VSn3S8 in P2/m, -0.8% uniaxial strain along [010] | PBE+D3(BJ) | magnetization M: 0.1 μB per atom
BaCaCu4O4 in I-4m2 | DFT-PBEsol | electron band mass: 0.37 m₀
Ru2Si in P63/mmc | AM05 | magnetization M: 0.0 μB per atom
beta-Ge3N4 in P63/m, +0.5% biaxial strain in the (0001) plane | DFT-PBEsol | V/N: 12 Å^3/atom
Cd2SSe in P-4m2 | DFT-PBEsol | shear modulus (VRH average): 16.56 GPa | Hill Young's modulus E_H: 45.32 GPa | elastic stiffness coefficient c11: 85.54 GPa | elastic stiffness coefficient c12: 35.98 GPa | elastic stiffness coefficient c13: 51.22 GPa
moschelite (mercurous iodide) in I4/mmm | MACE-MPA-0+D3(BJ) (machine-learned potential) | V/N: 36 Å^3/atom; vs observed: volume 34.92 Å³/atom (150 K, diffraction)
rock-salt chromium nitride in Fm-3m | SCAN (remark: not the ground state) | magnetization M: 1.5 μB per atom
tetragonal barium titanate | DFT-r2SCAN (remark: without LO-TO splitting) | maximum zone-center phonon frequency (no LO-TO splitting): 552 cm-1; vs observed: highest zone-centre phonon 515 cm⁻¹ (single crystal, Raman)
Ga5AlSb6 in C222 | PET-MAD-S 1.6 (machine-learned potential) | ΔE_f: -0.2 eV atom⁻¹
TaNbSi2 in R-3m, under 5 GPa | DFT-PBEsol | (V − V_0)/V_0: -2.806 %
2H-tungsten diselenide in P63/mmc, under uniaxial strain of +2% in the [1-100] direction | HSE06@PBE | calculated band gap E_g: 1.2 eV; vs observed: unstrained WSe2 (layer-type, P63/mmc): band gap 1.2 eV
Na2CuF4 in P21/c, -1.5% equibiaxial strain in (100) | DFT-PBEsol | V/N: 12 Å^3/atom; vs observed: unstrained Na2CuF4 (P21/c): volume 12.26 Å³/atom (diffraction)
Ga3As2Sb in I-4m2 | PET-OMAD-S (machine-learned potential) | V/N: 25 Å^3/atom
B2 RuNb in Pm-3m | DFT-PBEsol | V/N: 15 Å^3/atom; vs observed: volume 16.14 Å³/atom (diffraction)
Ni3AgCu2Ge2 in Pmm2, on the lattice of Ni3AgCu2Sn2 | revPBE | near-Fermi-level density of states (DOS, window half-width ≈ 0.2 eV): 0.829 states/eV per atom
MnPTe3 in C2/m | rev-vdW-DF2 | V/N: 26 Å^3/atom
zinc-blende magnesium selenide | GW (G₀W₀@PBE) | calculated direct gap E_g,dir: 4.059 eV; vs observed: band gap 4.0 eV (zincblende)
Mg2TiSiO6 in R3, under uniaxial strain of +2% in the [0001] direction | DFT (LDA) | strain energy: 3.281 meV atom⁻¹ | stress along the uniaxial loading direction (positive for tension): 5.531 GPa
YZrCl2, 2D sheet, biaxial in-plane strain ε = +2.4% | DFT-r2SCAN | near-Fermi-level density of states (DOS, window half-width ≈ 0.2 eV): 0.744 states/eV per atom | strain energy: 10.55 meV atom⁻¹ | avg. in-plane σ_2D (tension > 0): 2.458 N/m
HfTiW2Si4 in Pmm2 | SevenNet-0 (machine-learned potential) | V/N: 16 Å^3/atom
MgBi2TiO6 in R-3, (0001) plane strained biaxially by +3%, remaining dimensions unchanged | B3LYP | calculated direct gap E_g,dir: 4.292 eV
GeSiO4 in P-6m2, under 8 GPa | rigid-ion Morse (force field) | V/N: 18 Å^3/atom
LiBi in P4/mmm, under 4 GPa | CHGNet 0.3.0 (machine-learned potential) (remark: doubtful: it relaxed to a cell whose proportions differ from the given one's by over 8%; without LO-TO splitting) | maximum zone-center phonon frequency (no LO-TO splitting): 253 cm-1
cubic perovskite lead metastannate in Pm-3m, Pmmm prior to relaxation | DFT-PBEsol | ΔE_f: -1.5 eV atom⁻¹